Crystal  Space group  Case  observed  Theory  Remark  Result
Ca4RbKCs2Sb4  #107  uniaxial [100] strain of -0.5%  -  r2SCAN  without LO-TO splitting  top zone-centre optical mode 226 cm-1
rhombohedral Sb  -  under biaxial strain of +3% in the (10-10) plane, other dimensions fixed  unstrained Sb (R-3m): highest zone-centre phonon = 150.8 cm⁻¹ (single crystal, 290 K, femtosecond pump-probe reflectivity)  HSE12s  without LO-TO splitting  top zone-centre optical mode 167 cm-1
ScNiZn4  P-6m2  -  -  PBEsol  -  K_0 114 GPa
Al3GaPAs3  #8  -  -  PET-OMAD-S (machine-learned potential)  -  mean atomic volume 22.2 Å3/atom
hawleyite (CdS)  -  biaxial ε_∥ = -1%, (110) plane  -  Stillinger-Weber (force field)  -  E_strain 2.102 meV per atom; average in-plane normal stress (+ tensile, − compressive) -1.371 GPa
Pt2WTi3  #123  -  -  r2SCAN  -  product of resistivity and electron mean free path along the c direction 14.87 10⁻¹⁶ Ω m²
Cd3S2Se  #44  -  -  Stillinger-Weber (force field)  -  mean atomic volume 25.8 Å3/atom
Pb7STe6  #166  -  -  SG4  doubtful: it includes the strain energy of another functional's geometry  formation energy per atom -0.35 eV atom⁻¹
cristobalite-type AlPO4  #82  uniaxial [100] strain of +0.75%  -  PBEsol  without LO-TO splitting  top zone-centre optical mode 1097 cm-1
Mg2CdHgS2Se2  Pmm2  -1.5% biaxial strain in the (010) plane  -  r2SCAN  -  mean atomic volume 25.4 Å3/atom
Ga5P2As3  #119  -  -  r2SCAN  -  mean atomic volume 21.7 Å3/atom
NaScCuAgCl6  R3  -  -  HSE06  -  highest zone-center phonon frequency of the computed cell 299.7 cm-1
GaAlSrB2O7  #146  biaxial ε_∥ = +1.5%, (0001) plane  -  r2SCAN0  -  mean atomic volume 14.3 Å3/atom
Ga5InTe4  #8  -  -  LDA  -  DOS within ~0.4 eV of E_F 0.317 states/eV per atom; formation energy referenced to the R-3m phases of In3Te2 and Ga3Te2 5.328 meV per atom
Ga5P3As2  #8  at a pressure of 3 GPa  -  PBEsol  -  first-shell P bond distance (max.) 2.342 angstrom; volume change -3.463 %
In3BN2P2  #115  -  -  PBEsol  -  mean atomic volume 16.5 Å3/atom